DFT results

Experimentally, Cs2S (Pnma) has a formation enthalpy of -87 kcal/mol (298 K). caesium sulphide (Cs₂S) (space group #194) was studied in HSE06+D3, where its formation energy per atom equals -1.04 eV atom⁻¹. Within r²SCAN+rVV10, H₃₀Si₁₄C₆O₂₅ (space group #1) is found to have a magnetic moment per atom of 0.00 Bohr magnetons per atom. Within r²SCAN, RbLuO2 (space group R-3m) is found to have a magnetic moment per atom of 0.00 Bohr magnetons per atom. Within r²SCAN+rVV10, Mo₃CaN₆ (space group #193) is found to have a density of 5.25 g cm⁻³, a formation energy ΔE_cp relative to the most competing phases of 345 meV per atom, a crystal binding energy relative to isolated atoms of 5.31 eV atom⁻¹ and a DOS(E_F) of 0.73 per eV per atom. As measured, CsClO4 (Pnma) has a formation enthalpy of -443.1 kJ/mol (298.15 K, evaluated thermochemical table). orthorhombic caesium perchlorate was studied in r²SCAN, where its formation energy per atom equals -0.75 eV atom⁻¹. Co₂NaO₄ (space group #59) was studied in r²SCAN, where its density equals 4.61 g cm⁻³, its formation energy ΔE_cp relative to the most competing phases equals 14 meV per atom, its crystal binding energy relative to isolated atoms equals 4.56 eV atom⁻¹ and its DOS(E_F) equals 0.27 per eV per atom. LiAuI4 (space group P-1) was studied in r²SCAN+rVV10, where its magnetic moment per atom equals 0.00 Bohr magnetons per atom. Within GGA-PBE, RbFe2F6 (space group Imma) is found to have a maximum on-site magnetic moment of 3.66 μB, a saturation magnetization of 0.00 T, an abs((N_↑ − N_↓)/(N_↑ + N_↓)) at E_F of 0.0 % and an energy of the lowest non-ferromagnetic order relative to the ferromagnetic state of -69 meV per magnetic atom. PdSrKSb (space group #40) was studied in HSE06, where its theoretical smallest direct band-gap energy E_g,dir equals 0.76 eV. PaSi₃ (space group #221) was studied in r²SCAN, where its magnetic moment per atom equals 0.00 Bohr magnetons per atom. Pb₂NiLa₅ (space group #140) was studied in r²SCAN, where its volume equals 32.2 Å³ per atom. CsBi2CuS4 (space group C2/m) was studied in r²SCAN+rVV10, where its formation energy per atom equals -0.61 eV atom⁻¹. TcI3 (space group Pmmn) was studied in r²SCAN, where its theoretical bandgap energy equals 0.26 eV. Al₂NiYb (space group #63) was studied in r²SCAN (remark: the magnetic order is undecided), where its maximum on-site magnetic moment equals 0.31 μB, its saturation magnetization equals 0.05 T and its abs((N_↑ − N_↓)/(N_↑ + N_↓)) at E_F equals 61 %. IrZr (space group #63) was studied in r²SCAN, where its density equals 12.93 g cm⁻³, its formation energy ΔE_cp relative to the most competing phases equals 32 meV per atom, its crystal binding energy relative to isolated atoms equals 7.35 eV atom⁻¹ and its DOS(E_F) equals 0.64 per eV per atom. Within GGA-PBE, β′-Mg₇Y is found to have a density of 2.23 g cm⁻³, a formation energy ΔE_cp relative to the most competing phases of -4 meV per atom, a crystal binding energy relative to isolated atoms of 1.88 eV atom⁻¹ and a DOS(E_F) of 0.57 per eV per atom. Within r²SCAN+rVV10, Ni3Be2Sb2 (space group R-3m) is found to have a density of 7.21 g cm⁻³, a formation energy ΔE_cp relative to the most competing phases of 69 meV per atom, a crystal binding energy relative to isolated atoms of 4.29 eV atom⁻¹ and a DOS(E_F) of 0.27 per eV per atom. NiRe2O8 (space group P-3) was studied in GGA-PBE, where its volume equals 17.3 Å³ per atom. BiBa₂TlO₆ (space group #225) was studied in r²SCAN, where its volume equals 15.9 Å³ per atom. CdXe2Br2 (space group R-3m) was studied in r²SCAN+D4, where its magnetic moment per atom equals 0.00 Bohr magnetons per atom. HgAgTlTe₂ (space group #62) was studied in G0W0 with spin-orbit coupling, where its theoretical bandgap energy equals 0.71 eV. Within HSE06+D3, CaCu3As2 (space group R-3m) is found to have a theoretical bandgap energy of 0.00 eV. Within r²SCAN+U, V₈O₉ (space group #2) is found to have a maximum on-site magnetic moment of 2.07 μB, an abs((N_↑ − N_↓)/(N_↑ + N_↓)) at E_F of 0.0 % and an energy of the lowest non-ferromagnetic order relative to the ferromagnetic state of -244 meV per magnetic atom. CoNaKN (space group #47) (transition: Néel) was studied in PBE+U linear response, where its θ_CW (linear response) equals -953 K, its width of the magnon spectrum calculated by linear response equals 288 meV and its spin-wave velocity (linear response) equals 150.1 km/s.